DFT results

DFT (LDA) gives BiInO₃ (bismuth indium oxide) (Pnma, No. 62) an average volume per atom of 13.5 Å³ per atom. Experiment gives BiInO3 (Pnma) a volume of 13.99 Å³/atom (diffraction).
MACE-MPA-0 (machine-learned potential) predicts that Mg₂Zn₄Se₄STe (Cm, No. 8) has an average volume per atom of 25.3 Å³ per atom.
DFT (PBEsol) gives Zr3MoC2N2 (Cm) an average volume per atom of 11.7 Å³ per atom.
rev-vdW-DF2 gives ordered In₀.₅Ga₀.₅Se (C2/m, No. 12) an average volume per atom of 27.6 Å³ per atom.